DFT results

r2SCAN predicts that the (110) surface of rock-salt YN [Fm-3m] (6.9 Å film) has an E_vac − E_VBM of 2.94 eV.
r2SCAN+D3(BJ) predicts that a (001)-oriented surface of RbBiO2 [No. 15] (12.6 Å thick film) has an E_vac − E_VBM of 4.47 eV.
PBEsol predicts that a (11-20)-oriented surface of MgZn2S2Se [No. 156] (7.8 Å thick film) has an E_vac − E_VBM of 6.04 eV.
PBE+D3(BJ) predicts that a 2D sheet of anti-litharge CuI (2-layer-thick film) has an E_vac − E_VBM of 4.65 eV. As measured, CuI (F-43m) has an ionisation energy of 5.2 eV.
HSE06 predicts that the (110) surface of zinc-blende GaAs [F-43m] (10.0 Å film) has an E_vac − E_VBM of 5.32 eV. Experiment gives it an ionisation energy of 5.56 eV ((110) face).
PBE+D3(BJ) predicts that a (101)-oriented surface of Bi2O2Se [No. 139] (3.7 Å thick film) has an E_vac − E_VBM of 5.06 eV. In experiments on Bi2O2Se (I4/mmm), the ionisation energy is 5.1 eV (n-type, valence band level).
PBE0@PBE gives a (100)-oriented surface of B2AlN3 [No. 119] (4.1 Å thick film) an E_vac − E_VBM of 6.59 eV.
PBE+D3 predicts that a sheet of Ga6Te3Se2S (remark: doubtful) has an E_vac − E_VBM of 5.05 eV.
LDA predicts that a (111)-oriented surface of diamond-cubic Ge [No. 227] (10.0 Å thick hydrogen-passivated film) has an E_vac − E_VBM of 4.03 eV.
r2SCAN gives the (0001) surface of β-Ge3N4 [P63/m] (7.7 Å film) an E_vac − E_VBM of 6.22 eV.
PBEsol predicts that a (11-20)-oriented surface of InGa2As2Bi [No. 156] (6.4 Å thick film) has an E_vac − E_VBM of 4.64 eV.
PBEsol predicts that a 2D sheet of BiSbTe3 [No. 160] (1L nanosheet) has an E_vac − E_VBM of 5.11 eV.
PBE predicts that a (001)-oriented surface of SrCaSi [No. 62] (4.5 Å thick film) has an E_vac − E_VBM of 0.98 eV.
PBE gives a (11-20)-oriented surface of In2AlAs2Sb [No. 156] (8.6 Å thick film) an E_vac − E_VBM of 4.85 eV.
HSE06@PBE predicts that a 2D sheet of 3R-WS2 (1L nanosheet) has an E_vac − E_VBM of 5.87 eV. In experiments on WS2 (R3m), the ionisation energy is 5.74 eV (film, 1 layer).
HSE06@PBE predicts that the (11-20) surface of PbSnO2 [R3m] (3.8 Å film) has an E_vac − E_VBM of 5.22 eV.